cubic Cu₂Se [Fm-3m]; DFT-r2SCAN; volume 16.1 Å³ per atom; vs experiment: Cu2Se (F-43m): volume 16.60 Å³/atom (diffraction)
Bi2 In4 S9 [P2₁/m]; r2SCAN+rVV10; volume 23.5 Å³ per atom; vs experiment: volume 23.40 Å³/atom (diffraction)
CsCuSiS3 [P21]; r2SCAN+rVV10; volume 26.0 Å³ per atom
Co2P [Fm-3m]; DFT-r2SCAN; volume 11.1 Å³ per atom; vs experiment: Co2P (Pnma): volume 10.92 Å³/atom (diffraction)
Al28 C20 Si1 [R3]; DFT-r2SCAN; volume 11.9 Å³ per atom
B2 Co1 Pt2 [R-3m]; DFT-r2SCAN; volume 11.4 Å³ per atom
Sb2 Ti1 [I4/mcm]; DFT-r2SCAN; volume 21.7 Å³ per atom; vs experiment: volume 21.42 Å³/atom (293 K, diffraction)
Mo1 O3 [C2/c]; DFT-r2SCAN; volume 14.9 Å³ per atom; vs experiment: Mo1 O3 (Pnma): volume 12.69 Å³/atom (diffraction)
Pd1 Re4 Ta2 Ti3 [P4/mmm]; DFT-r2SCAN; volume 15.6 Å³ per atom
Ni2 Os1 Ta1 [Cmcm]; DFT-r2SCAN; volume 13.0 Å³ per atom
Sc2NF [P63/mmc]; DFT-r2SCAN; volume 12.5 Å³ per atom
InTi2N2 [P4/nmm]; DFT-r2SCAN; volume 13.2 Å³ per atom
Bi4 O18 Ti9 [Pmmm]; DFT-r2SCAN; volume 13.7 Å³ per atom
NaSi [C2/c]; r2SCAN+rVV10; volume 23.2 Å³ per atom; vs experiment: volume 24.23 Å³/atom (293 K, diffraction)
HgMnWO6 [P312]; r2SCAN+U; volume 12.2 Å³ per atom
NaFeAs2O7 [P-1]; r2SCAN+U; volume 13.3 Å³ per atom
Ga1 Se6 Ta3 [P6₃22]; DFT-r2SCAN; volume 24.1 Å³ per atom
In1 N6 Re3 [I4₁/amd]; DFT-r2SCAN; volume 22.6 Å³ per atom
Ba4Cu3O6(O2) [Cmcm]; r2SCAN+U+rVV10; volume 16.3 Å³ per atom
Gd4Mn3O12 [P-1]; DFT-r2SCAN; volume 11.4 Å³ per atom
As1 Mn1 [Fm-3m]; DFT-r2SCAN; volume 17.9 Å³ per atom; vs experiment: As1 Mn1 (Pnma): volume 16.73 Å³/atom (diffraction)
F5 In1 Sn1 [C2/c]; HSEsol; volume 17.0 Å³ per atom
Ag1 Al1 Mg1 Te4 Zn1 [I-4]; DFT-r2SCAN; volume 30.9 Å³ per atom
P2 Th1 [Pnma]; DFT-r2SCAN; volume 22.0 Å³ per atom
Al4 As2 Si1 Te1 [I-4]; DFT-r2SCAN; volume 24.6 Å³ per atom
Au2 Cu1 S4 Ta1 [P-42m]; DFT-r2SCAN; volume 24.1 Å³ per atom
Ge2 N4 Si1 [P2₁/m]; DFT-r2SCAN; volume 11.7 Å³ per atom
Ba2 O8 Sn3 [C2/m]; DFT-r2SCAN; volume 16.2 Å³ per atom
Sr7Bi8O24 [P1]; SCAN; volume 15.5 Å³ per atom
Bi2 Cl2 Mo1 O5 [C2/m]; r2SCAN+rVV10; volume 16.9 Å³ per atom
As1 Cs1 Mg1 [P4/nmm]; DFT-r2SCAN; volume 31.1 Å³ per atom
Al1 Cr3 O6 [R-3]; DFT-r2SCAN; volume 9.6 Å³ per atom